First-principles data

theta-TaN (P-6m2), at 6 GPa by PBEsol => volume 10.5 Å³/atom; vs experiment: TaN (P-6m2) at ambient pressure: volume = 10.78 Å³/atom (diffraction)